{"compound": "AsK", "space_group": "P2₁2₁2₁, #19", "system": "under an applied pressure of 3 GPa", "method": "RPBE", "volume [Å³ per atom]": 30, "measured": "AsK (P212121) at ambient pressure: volume 31.13 Å³/atom (293 K, diffraction)"}
{"compound": "Ti2TaVC4", "space_group": "C2/m", "system": "-3% biaxial strain in the (001) plane", "method": "SevenNet-l3i5 (machine-learned potential)", "volume [Å³ per atom]": 10}
{"compound": "Bi2Sb2Se3Te3", "space_group": "C2/m", "method": "PBEsol", "volume [Å³ per atom]": 30}
{"compound": "orthorhombic OsB2", "space_group": "Pmmn", "system": "at 4 GPa", "method": "r2SCAN", "volume [Å³ per atom]": 9, "measured": "OsB2 (Pmmn) at ambient pressure: volume 9.14 Å³/atom (diffraction)"}